DFT results

Compound, Symmetry, System, Theory, Remark, Result, measured
trigonal Ca2MgS3, P-3m1, -, HSE06, -, heat of formation -2.05 eV atom⁻¹, -
tetragonal Nb2MoSe, P4/nmm, spin-orbit: if heavy, r2SCAN, -, "ω_log (r2SCAN, with any SOC correction) 17.2 meV; intrinsic London penetration depth from r²SCAN, with any correction for spin-orbit coupling 73 nm; intrinsic coherence length ξ0 (r²SCAN, SOC-corrected where applicable) 28 nm; r2SCAN Fermi-surface spread of the superconducting gap Δk, including any spin-orbit correction 54 %; λ × mean-squared phonon energy from r2SCAN (SOC correction included, if any) 337 meV²", -
orthorhombic strontium yttrate, Pnma, -, r2SCAN, -, cell volume per atom 14.6 A^3/atom, volume = 14.58 Å³/atom (diffraction)
chalcopyrite cadmium silicon diarsenide, I-42d, -, HSEsol, -, heat of formation -0.19 eV atom⁻¹, formation enthalpy = -74.5 kJ/mol
cubic GaAl3N4, P-43m, -, r2SCAN, -, compression modulus 207 GPa, -
tetragonal Cu2MnGe, I4/mmm, -, r2SCAN, -, ρ_calc 8.03 g/cm3; energy above the convex hull of competing phases 77 meV per atom; cohesion energy 3.74 eV atom⁻¹; D(EF) 0.33 per eV per atom, -
monoclinic Fe2CoNi, P2/m, -, r2SCAN, -, net spin moment 2.15 μB per atom, -
tetragonal Cu3Be2Zn, P4/mmm, -, r2SCAN, -, net spin moment 0.00 μB per atom, -
rhombohedral TlPbZrTaO6, R3m, -, r2SCAN, -, compression modulus 145 GPa, -
tetragonal NaPrSeS, P4/mmm, -, r2SCAN+rVV10, -, heat of formation -1.90 eV atom⁻¹, -
(10-12) trigonal TiNb5 surface, P-3m1, -, r2SCAN+rVV10, -, surface energy 2.42 J m⁻², -
monoclinic K4CuIn5Se10, C2, -, r2SCAN+rVV10, -, cell volume per atom 27.9 A^3/atom, -
Bi6CdTe4, P3m1, -, r2SCAN+rVV10, -, ρ_calc 8.32 g/cm3; cohesion energy 2.61 eV atom⁻¹; D(EF) 0.105 per eV per atom, -
tetragonal CsGaTe2, P41212, -, r2SCAN+rVV10, -, G-modulus 9 GPa; elastic modulus 23 GPa, -
CoRuGa2, Fm-3m, -, r2SCAN, -, compression modulus 186 GPa, -
trigonal MgSb2I2, P-3m1, "temperature: 600, bands: hse06, carriers: holes, doping: 19", perturbation theory (r2SCAN), -, electronic contribution to the dielectric constant as entered in AMSET 6.8, -
tetragonal MgAs2, I4122, -, r2SCAN, -, ρ_calc 3.98 g/cm3; energy above the convex hull of competing phases 46 meV per atom; cohesion energy 2.91 eV atom⁻¹, -
hexagonal Gd2MnAl3, P63/mmc, -, r2SCAN, -, maximum atomic magnetic moment μ_max 7.44 μ_B; saturation magnetization 1.13 T; magnitude of the spin polarization at the Fermi level 15 %; FM stabilisation energy against the most favourable competing order -90 meV per magnetic atom, -
orthorhombic ScHf4Ir3Pt2Sn2Bi2Te, Imm2, -, HSE06, -, theoretical direct band gap 0.52 eV, -
Rb4RuF6, R-3c, -, HSE06, -, HSE06 maximum zone-center phonon frequency without the non-analytical term correction 408 cm⁻¹; maximum IR mode intensity calculated with HSE06 524 km/mol per formula unit; summed intensity of all IR-active modes per unit volume with the HSE06 hybrid functional 7.17 km/mol per Å³; HSE06 IR intensity ratio I_max/ΣI 34 %; HSE06 frequency of the most intense IR mode 356 cm⁻¹, -
cubic LaRhSi, P213, -, r2SCAN, -, heat of formation -1.05 eV atom⁻¹, -
rhombohedral tantalum carbosulfide, R-3m, -, LDA, -, net spin moment 0.00 μB per atom, -
orthorhombic Cu5ZnPt2O8, Immm, -, r2SCAN+U, the magnetic order is undecided, FM stabilisation energy against the most favourable competing order -21 meV per magnetic atom, -
hexagonal LiMg6B2, P-6m2, spin-orbit: if heavy, linear response in r2SCAN, -, "electron-phonon mass enhancement parameter λ at the r2SCAN level, after any spin-orbit coupling correction 0.34", -